Task: estimate the PBEsol+DMFT result for L12 Pt3Ti.
Answer: long-time d-shell moment in the paramagnet (maximum over sites) 0.105 μB, max. d-shell μ_inst 1.554 μB and m*/m_band 1.077

Q: What does PBEsol give for Zn5SrTe6 (#12)?
A: The computed minimum direct energy gap is 0.430 eV.

Q: What does SevenNet-l3i5 (machine-learned potential) give for Cu2AuLa (#160)?
A: The Hill shear modulus is 21.27 GPa, the Hill Young's modulus EH is 58.71 GPa, the energy difference ΔE with respect to the Amm2 phase is 36.63 meV/atom, the νH is 0.380, the longitudinal wave speed cL in a polycrystal is 3.423 km/s and the transverse acoustic velocity vT in polycrystalline form is 1.505 km/s.

Q: What does r2SCAN give for Mn4LaCaGe4 (#123)?
A: The net spin moment is 1.57 μB/atom.

Task: estimate the PBEsol result for CdSiCl6 (#148).
Answer: wavenumber of the lowest-lying optical phonon at the Brillouin zone centre (negative if imaginary) 68.83 cm^-1

Q: What does r2SCAN give for MoNb2HfAs4 (#25)?
A: The mass density is 8.924 g/cm3, the average nearest-neighbor distance is 2.615 Å, the cell length a is 3.450 Å, the cell length b is 3.452 Å, the c lattice constant is 11.88 Å and the average distance from the Hf site to its 6 nearest neighbors is 2.673 Å.

Task: estimate the PBEsol+DMFT result for PtMo7 (#123).
Answer: long-time d-shell moment in the paramagnet (maximum over sites) 0.129 μB, max. d-shell μ_inst 1.768 μB and m*/m_band 1.107

Task: estimate the PBEsol result for TiCrIr6 (P-6m2).
Answer: elastic constant C33 669.9 GPa, elastic constant C44 169.2 GPa, νH 0.257, longitudinal wave speed cL in a polycrystal 5.672 km/s, transverse acoustic velocity vT in polycrystalline form 3.243 km/s and Debye characteristic temperature from elastic data 448.2 K

Q: What does HSE06 give for SnSe2 (P63/mmc)?
A: The computed band gap is 0.00 eV.
In the lab, SnSe2 (CdI2 type, P-3m1) shows a band gap of 1.03 eV (single crystal, 77 K, indirect, forbidden transitions, phonon energy ignored, optical absorption edge).

Q: What does GW (G₀W₀@r2SCAN) give for Nb2Sr2O7 (#36)?
A: The computed band gap is 4.38 eV.
In experiments on it, the band gap is 4.1 eV ((110) layered perovskite).

Q: What does r2SCAN give for Ta2O5 (#12) (-1.2% uniaxial strain along [100])?
A: The longest Ta–neighbour distance in the first coordination sphere is 2.095 Å and the average transverse strain is -0.064 %.

Task: estimate the LDA result for SnIn3Pd12 (#123).
Answer: average DOS within approximately ±0.4 eV of the Fermi level 0.739 states/eV per atom

Q: What does PET-OMat-S (machine-learned potential) give for NbCr2InB4 (Pmmm)?
A: The bulk modulus B is 168 GPa.

Q: What does PBEsol+DMFT give for NbVBr6 (Fm-3m) (at 1 GPa)?
A: The long-time d-shell moment in the paramagnet (maximum over sites) is 2.923 μB and the max. d-shell μ_inst is 3.033 μB.

Q: What does PBEsol give for InAl5Sb6 (Pm) (+1% biaxial strain in the (001) plane)?
A: The reciprocal of the direction-averaged inverse hole effective mass is 0.159 m0, the E(ε) − E(0) is 2.116 meV/atom and the direction-averaged in-plane stress σip (positive for tension) is 1.095 GPa.

Task: estimate the r2SCAN result for PdZrSi3 (#10).
Answer: average DOS within approximately ±0.2 eV of the Fermi level 0.229 states/eV per atom

Q: What does HSE06 give for Pt2Ni3Pb4 (P3m1)?
A: The atomic volume is 18.8 A^3/atom.

Task: estimate the HISS result for WRu (Pm-3m) (on the lattice of TiRu).
Answer: net spin moment 0.76 μB/atom

Q: What does PBEsol give for anti-CdCl2-type Cs2O (#166) (-1.5% biaxial strain in the (0001) plane)?
A: The wavenumber of the lowest-lying optical phonon at the Brillouin zone centre (negative if imaginary) is 50.83 cm^-1, the average electronic part of the relative permittivity is 4.736 and the orientationally averaged refractive index in the long-wavelength limit is 2.176.

Q: What does SCAN0 give for CSe2 (#64) (at 4 GPa)?
A: The computed minimum direct energy gap is 2.848 eV.

Task: estimate the HSE06 result for AlZnCuSe3 (#8).
Answer: formation energy per atom -0.82 eV atom⁻¹

Task: estimate the MACE-MPA-0 (machine-learned potential) result for ordered Mg0.2Cd0.8Se0.4Te0.6 (#160).
Answer: bulk modulus B 36 GPa

Q: What does LDA give for Al4CuNi (#156)?
A: The average DOS within approximately ±0.2 eV of the Fermi level is 0.347 states/eV per atom.

Q: What does r2SCAN give for Al5NAs2Sb2 (#8)?
A: The reflectance at 589 nm is 28.65 %, the real refractive index (589 nm) is 3.282, the k at 589 nm is 0.252, the real refractive index (193 nm) is 1.397 and the k at 193 nm is 2.473.

Task: estimate the r2SCAN result for NbCa2N3 (#15) (-2% biaxial strain in the (010) plane).
Answer: reciprocal of the direction-averaged inverse hole effective mass 1.715 m0, E(ε) − E(0) 7.086 meV/atom and direction-averaged in-plane stress σip (positive for tension) -3.404 GPa

Q: What does BEEF-vdW give for Zn3Pt4Mn (#47) (remark: doubtful: it includes the strain energy of another functional's geometry)?
A: The formation energy per atom is -0.51 eV atom⁻¹.

Task: estimate the r2SCANh result for NbBi2KSe6 (#12) (remark: doubtful).
Answer: computed minimum direct energy gap 0.755 eV

Q: What does r2SCAN give for cotunnite HfO2 (+3% biaxial strain in the (001) plane)?
A: The atomic volume is 10.1 A^3/atom.
Experiment gives unstrained HfO2 (P21/c) a volume of 11.53 Å³/atom (diffraction).

Task: estimate the TPSS result for WHfAg2O6 (#146).
Answer: formation energy per atom -1.85 eV atom⁻¹

Task: estimate the r2SCAN result for W2GaC (P63/mmc) (on the lattice of Cr2GaC).
Answer: average nearest-neighbor distance 2.156 Å and average distance from the W site to its 3 nearest neighbors 2.037 Å

Task: estimate the RPA@r2SCAN result for Sn4Au3Co (#164).
Answer: formation energy per atom -0.11 eV atom⁻¹

Q: What does r2SCAN give for Ni7Ta (#225) (-1.5% uniaxial strain along [110]) (remark: doubtful)?
A: The atomic volume is 11.3 A^3/atom.